First-principles data

* VTi₂C₂N (I4mm): r2SCAN meta-GGA volume 10 Å³ per atom
* half-Heusler CoZrSb: GGA-PBEsol calculated smallest direct gap 1.761 eV
* AlB2-type YB₂: LDA (VWN) density of states within about 0.2 eV of the Fermi level 0.332 states/eV per atom, mean Fermi velocity 5.936 10⁵ m/s
* KF (Fm3̄m): PET-OMAD-S (machine-learned potential) Poisson's ratio (Hill average) 0.260, longitudinal speed of sound in a polycrystal 4.628 km/s, transverse speed of sound in a polycrystal 2.636 km/s, elastic Debye temperature 328.6 K [experimental value: Poisson's ratio = 0.28, longitudinal speed of sound = 4.618 km/s (rock salt, 295 K, Hill average of single-crystal constants, ultrasonic pulse), transverse speed of sound = 2.571 km/s (rock salt, 295 K, Hill average of single-crystal constants, ultrasonic pulse), Debye temperature = 336 K (measured at about half the Debye temperature)]
* AlAg (P3̄m1): rSCAN (remark: doubtful) mean Fermi velocity 7.180 10⁵ m/s
* ZnGeN₂ (R3̄m): GGA-PBE calculated smallest direct gap 0.947 eV [experimental value: ZnGeN2 (Pna21): band gap = 3.42 eV (powder)]
* AlB2-type VB2 (P6/mmm): DFT-LDA density of states within about 0.2 eV of the Fermi level 0.394 states/eV per atom, mean Fermi velocity 5.019 10⁵ m/s
* AuLiGe (P6₃/mmc): GGA-PBEsol energy of formation -0.4 eV per atom